Computed values

| Compound | Symmetry | Case | Functional | Remark | Calculated Eg^dir [eV] | measured |
|---|---|---|---|---|---|---|
| ordered In0.75Ga0.25Sb0.5As0.5 | P3m1 | - | PBEsol0 | doubtful: the k-mesh, or the interpolation on it, may be too coarse | 0.521 | - |
| magnesium telluride (MgTe) | P3m1 | - | r²SCANh | - | 3.582 | MgTe (F-43m): band gap = 3.6 eV |
| RbClF2 | R-3m | - | r²SCANh | - | 5.066 | - |
| ordered Sc0.25In0.5Al0.25N | Cmmm | pressurized to 1.5 GPa | HSE | - | 2.285 | - |